Calculated properties

Pb2STe (C2/m, monoclinic) by r2SCAN meta-GGA => calculated smallest direct gap 0.914 eV
SnHfS2Se2, sheet by HSEsol (remark: doubtful: the gap is so narrow that the bands may be crossed or inverted) => calculated smallest direct gap 0.868 eV
Y3Sc2In2N7 (I4/mmm, tetragonal) by HSE06 hybrid DFT => calculated smallest direct gap 1.371 eV
Ag2GeS3 (Cmc21), +2.4% biaxial strain in the (100) plane by SCAN0 => calculated smallest direct gap 2.616 eV; vs experiment: unstrained Ag2GeS3 (Cmc21): smallest direct gap 2.13 eV (powder, UV-vis diffuse reflectance)
C22H12N2O2S (P-1, triclinic), under 4 GPa by HSE06+D3(BJ) => calculated smallest direct gap 1.123 eV
Cd4GeSiO8 (P2/m, monoclinic), +1.6% isotropic strain within the (010) plane by GW (G₀W₀@PBE) => calculated smallest direct gap 1.513 eV
LaSn2BiO6 (R-3), +1.5% uniaxial strain along [11-20] by HSE06@PBE => calculated smallest direct gap 2.383 eV
2H-BaNiO3, +1% isotropic strain within the (0001) plane by HSE06 hybrid DFT => calculated smallest direct gap 3.237 eV, energy relative to the unstrained cell 1.532 meV/atom, mean in-plane stress, positive in tension 2.116 GPa
C6F8O4 (P-1, triclinic), uniaxial [100] strain of +3% by HSE06+D3 => calculated smallest direct gap 4.582 eV
MoO3-II, strained +3% in shear between [100] and [010] by r2SCAN+rVV10 => calculated smallest direct gap 3.131 eV; vs experiment: MoO3 (orthorhombic alpha-MoO3, Pnma): smallest direct gap 3.2 eV (nanostructure, diffuse reflectance spectroscopy)
C4H3RuO4P (Cc, monoclinic) by M06-2X => calculated smallest direct gap 7.039 eV
Na2ZnSnSe4 (I-42m), at 1 GPa by DD-RSH-CAM => calculated smallest direct gap 2.966 eV